First-principles data

lithium copper silicide LiCu2Si [Fm-3m, no. 225], compare: elements by LDA -> volume in LDA 11.04 Å³ per atom, formation energy in LDA -0.275 eV per atom; vs measured: volume = 12.04 Å³/atom (diffraction)